C9H5N3S (P-1): theory against experiment

Volume. Calculations give 10.7 Å³/atom with r²SCAN+rVV10. Experiment gives 11.41 Å³/atom (293 K, diffraction).